Compound; Symmetry; Functional; Remark; Computed band gap [eV]; experimental value
triclinic Mo4O17Sb2; P-1; HSE06 hybrid DFT; -; 2.52; -
cubic Ga16BiAs15 (gallium bismuth arsenide); I-43m; HSE06 hybrid DFT; -; 1.07; -
LuRu2P2; I4/mmm; r2SCAN meta-GGA; -; 0.00; -
tetragonal O35SW12; P4mm; HSE06 hybrid DFT; -; 1.65; -
YZr4O9; P1; HSE06 hybrid DFT; -; 0.93; -
Na3VO4; Pmn21; HSE06 hybrid DFT; -; 5.75; -
monoclinic NdTaO4 (neodymium tantalum oxide); P2_1/c; GW (G0W0@r2SCAN); 4f levels left out; 5.64; -
BaMn2As2; I4/mmm; HSE06 hybrid DFT; -; 1.00; band gap = 0.86 eV (single crystal, infrared transmission)